Simulation summary

According to PBE, MnCuZn2 (P4/mmm) has an electronic density of states near the Fermi level (within about 0.2 eV) of 0.499 states/eV per atom, a Fermi-surface average of v_F of 5.252 10⁵ m/s, a spin polarization around the Fermi energy of -33.39 % and a highest spin magnetic moment among all atomic sites of 2.833 μB.
According to SevenNet-l3i5 (machine-learned potential), PtCo6CuAl8 (Pmmm) (remark: without LO-TO splitting) has a highest optical phonon frequency at Γ of 394 cm^-1.
According to PBEsol, Hf2SrBaO6 (P4/mmm) (-0.75% biaxial strain in the (001) plane) has an average of the two in-plane principal stresses (tension taken as positive) of -3.199 GPa.
At the r²SCAN level, TaSbO5 (I4mm) (at 8 GPa) shows an average volume per atom of 17.4 Å^3/atom.
At the r²SCAN level, MgZn3O4 (Pmm2) (remark: doubtful) shows a reciprocal of the direction-averaged inverse hole effective mass of 0.722 m₀.
At the PBE level, TiZrHf2O8 (C222) (+3.6% biaxial strain in the (001) plane, other dimensions held) (remark: doubtful) shows a m_e* of 1.10 m₀.
According to Stillinger-Weber (force field), Zn3CdSe2Te2 (Pm) (+2.4% biaxial strain in the (001) plane, other dimensions held) has a strain-induced change in total energy of 13.46 meV per atom and an average of the two in-plane principal stresses (tension taken as positive) of 3.175 GPa.
At the r²SCAN+D4 level, moschelite (mercurous iodide) shows an average volume per atom of 36.3 Å^3/atom. In the lab, it shows a volume of 34.92 Å³/atom (150 K, diffraction).
According to PET-OMAD-S (machine-learned potential), calcium nitride chloride (R-3m) (-2% uniaxial strain along [0001]) has a strain-induced change in total energy of 2.218 meV per atom and a uniaxial normal stress (compression negative) of -1.900 GPa.
According to PBEsol, GeZrO4 (Cmmm) (+1% uniaxial strain along [010]) (remark: without LO-TO splitting) has a highest optical phonon frequency at Γ of 770 cm^-1. Experimentally, unstrained GeZrO4 (I41/a) has a highest zone-centre phonon of 802 cm⁻¹ (powder, Raman spectroscopy).
According to PBEsol, Sn2Ge5Se7 (C2/m) (-3% uniaxial strain along [001]) has an average volume per atom of 22.6 Å^3/atom.
At the GLLB-SC level, Cs2TeSe2 (Cmc2_1) (+1.6% uniaxial strain along [010]) (remark: doubtful) shows a reciprocal of the direction-averaged inverse hole effective mass of 2.222 m₀.
At the r²SCAN level, body-centered cubic tantalum (at 2 GPa) shows an incompressibility of 212 GPa. When Ta (Im-3m) at ambient pressure is measured, the bulk modulus is 200 GPa.
At the WC level, WHfTe4 (P2/m) (remark: doubtful: it includes the strain energy of another functional's geometry) shows an E_f of -0.30 eV atom⁻¹.
At the PBEsol level, In4Sb3Bi (Pmm2) (+4.5% shear strain between [010] and [001]) shows a strain-induced change in total energy of 5.259 meV per atom and a shear component of the stress tensor of 1.041 GPa.
At the PBEsol level, SnCuTi (P6_3mc) (remark: doubtful) shows an electronic density of states near the Fermi level (within about 0.2 eV) of 0.569 states/eV per atom.
At the LDA level, Ti4C3 (R-3m) (+3% biaxial strain in the (10-10) plane) shows an electronic density of states near the Fermi level (within about 0.2 eV) of 0.719 states/eV per atom.
At the r²SCAN level, face-centered cubic aluminum (at 3 GPa) shows an electronic density of states near the Fermi level (within about 0.2 eV) of 0.336 states/eV per atom, a Fermi-surface average of v_F of 15.46 10⁵ m/s and a melting point of 1304 K. When Al (Fm-3m) at ambient pressure is measured, the melting point is 933 K (CRC Handbook value).
According to r²SCAN, Pt8Mn5Fe3 (Amm2) (remark: not the ground state) has a theoretical E_gap of 0.00 eV.
At the PBEsol+D3 level, Cd3ZnS3Se (R3m) (+1.6% biaxial strain in the (10-10) plane) shows a strain-induced change in total energy of 3.249 meV per atom and an average of the two in-plane principal stresses (tension taken as positive) of 1.425 GPa.
At the PBE level, Mn2NH (R-3m) (on the lattice of Mn2NF) shows a net magnetic moment μ of 1.58 μ_B/atom.
At the PBEsol level, GdCu5 (P6/mmm) (+2% uniaxial strain along [11-20]) shows a mean ε_trans of -0.623 %.
At the PBE+D3(BJ) level, AlPbAuLi (F-43m) shows an electronic density of states near the Fermi level (within about 0.2 eV) of 0.420 states/eV per atom and a Fermi-surface average of v_F of 9.101 10⁵ m/s.
At the HSE06 level, BiSbTe3 (R3m) (-0.75% biaxial strain in the (0001) plane) shows a theoretical E_gap of 0.36 eV.
At the r²SCAN level, a 2D sheet of aluminum chloride (-1% biaxial strain in its plane) shows an EA of 1.88 eV.
At the RPBE level, 4H-silicon carbide (+1.5% biaxial strain in the (0001) plane) shows a reciprocal of the direction-averaged inverse hole effective mass of 0.506 m₀, a strain-induced change in total energy of 8.310 meV per atom and an average of the two in-plane principal stresses (tension taken as positive) of 8.027 GPa. Experiment gives unstrained SiC (4H, P63mc) a hole mass of 1 m_e (density-of-states).
According to PBEsol, MgBa2Te3 (P-6) has an E_f of -1.08 eV atom⁻¹.
At the RPBE level, Ni5PtFe2Mn2 (P4mm) (remark: doubtful: it includes the strain energy of another functional's geometry) shows an E_f of -0.06 eV atom⁻¹.
At the PBEsol level, Ni4Co2FeMn (Pmm2) (+3.6% uniaxial strain along [001]) shows an electronic density of states near the Fermi level (within about 0.2 eV) of 0.984 states/eV per atom, a spin polarization around the Fermi energy of -16.44 %, a highest spin magnetic moment among all atomic sites of 2.955 μB, a strain-induced change in total energy of 6.951 meV per atom and a uniaxial normal stress (compression negative) of 6.101 GPa.
At the PBEsol level, Ga2NP (P3m1) shows an average volume per atom of 15.5 Å^3/atom.
At the WC level, sodium niobate (Amm2) shows a theoretical E_gap of 2.04 eV. When NaNbO3 (Pbcm) is measured, the band gap is 3.4 eV (approximate typical value).
At the MACE-MPA-0 (machine-learned potential) level, Ga2Co3Mn3 (R-3m) (-1.2% biaxial strain in the (0001) plane) shows an average volume per atom of 12.2 Å^3/atom.